Computed values

Q: What does r²SCAN give for Au₆In₂SnSb (No. 25)?
A: The calculated band gap is 0.00 eV.

Task: estimate the GFN1-xTB (tight binding) result for ZrPt₄S₇Se₃ (No. 156) ((0001) plane strained biaxially by +0.8%).
Answer: calculated band gap 0.23 eV

Q: What does GGA-PBEsol give for Cr₃Rh₁₃ (No. 38) (at 8 GPa) (remark: doubtful)?
A: The calculated band gap is 0.00 eV.

Q: What does r²SCAN give for L12 VRh₃ ((111) plane strained biaxially by +2.4%)?
A: The calculated band gap is 0.00 eV.

Task: estimate the GFN1-xTB (tight binding) result for Mo3SSe5 (Cm) (+0.75% biaxial strain in the (001) plane).
Answer: calculated band gap 1.31 eV

Task: estimate the r2SCAN+D3(BJ) result for In₂GaSe₂S (No. 156) (+1.2% shear deformation between [11̄00] and [0001]).
Answer: calculated band gap 0.98 eV

Q: What does LDA give for Ga₂CuAgO₄ (No. 187)?
A: The calculated band gap is 0.63 eV.

Q: What does HSE06+D3 give for GaSCl (No. 38) ((001) plane strained biaxially by +0.75%)?
A: The calculated band gap is 3.83 eV.

Q: What does HSE give for TlMgSbBr₆ (No. 149) (at 2 GPa)?
A: The calculated band gap is 3.19 eV.

Q: What does HSE give for NaTaF₆ (No. 225) ((111) plane strained biaxially by +1%)?
A: The calculated band gap is 8.59 eV.

Task: estimate the GW (G0W0 from PBEsol) result for NiAs-type NbS (uniaxial strain ∥ [11̄00]: -3%).
Answer: calculated band gap 0.00 eV

Task: estimate the GGA-PBEsol result for Ti2WPt3 (P3m1) (at 6 GPa).
Answer: calculated band gap 0.00 eV

Q: What does GGA-PBEsol give for Sr₄Al₂C (No. 141)?
A: The calculated band gap is 0.00 eV.

Task: estimate the HSE result for RbMnCl₃ (No. 127) (spiral order, spins rotating in 120° steps).
Answer: calculated band gap 3.91 eV

Q: What does r2SCAN+SOC give for 1T-PdSe₂ (+3.6% shear deformation between [0001] and [11̄00])?
A: The calculated band gap is 0.00 eV.
Experimentally, unstrained PdSe2 (distorted pyrite-type orthorhombic, Pbca) has a band gap of 0.4 eV.

Task: estimate the r²SCAN result for Pd₃Ga₂ (No. 164) (keeping the Au₃Ga₂ lattice).
Answer: calculated band gap 0.00 eV

Task: estimate the RS-DDH result for C₉H₅N (No. 2) (at 2 GPa).
Answer: calculated band gap 4.79 eV

Q: What does vdW-DF3-opt1 give for ZrTe2 (P63/mmc)?
A: The calculated band gap is 0.00 eV.

Q: What does evGW@r2SCAN give for MgCd3SeSTe2 (Cm)?
A: The calculated band gap is 2.11 eV.

Q: What does vdW-DF3-opt1 give for Au₂In₂Sb (No. 164)?
A: The calculated band gap is 0.00 eV.

Q: What does GGA-PBEsol give for Li3AgLu4Te8 (P-3m1)?
A: The calculated band gap is 0.62 eV.

Task: estimate the HSE06@PBE result for LiHTe (No. 26).
Answer: calculated band gap 2.70 eV

Q: What does revTPSS give for In₇GaP₅As₃ (No. 156)?
A: The calculated band gap is 0.24 eV.

Task: estimate the HSE result for In₂Al₄P₅Sb (No. 156).
Answer: calculated band gap 0.99 eV

Q: What does rev-vdW-DF2 give for CsAgCdS₂ (No. 119)?
A: The calculated band gap is 0.93 eV.
Experiment gives CsAgCdS2 (alloy, I4/mmm) a band gap of 2.42 eV (diffuse reflectance).

Q: What does HSE give for BaTiSe₃ (No. 140)?
A: The calculated band gap is 0.55 eV.
As measured, BaTiSe3 (P31c) has a band gap of 0.2 eV (lowest absorption edge in polarised infrared transmission).

Q: What does rSCAN give for PtNi₃SiGe (No. 187)?
A: The calculated band gap is 0.00 eV.

Q: What does rev-vdW-DF2 give for Ge₆NbTe₈ (No. 148)?
A: The calculated band gap is 0.00 eV.

Task: estimate the HSE result for ordered In₂Se₀.₅S₀.₅ (No. 164).
Answer: calculated band gap 0.00 eV

Q: What does r²SCAN give for ZnIn₂GeN₄ (No. 121)?
A: The calculated band gap is 0.78 eV.

Task: estimate the r2SCAN+rVV10 result for InGa₃P₂Sb₂ (No. 35) (uniaxial strain ∥ [100]: +1.5%).
Answer: calculated band gap 0.22 eV

Q: What does B3LYP give for cubic perovskite AgTaO₃?
A: The calculated band gap is 3.71 eV.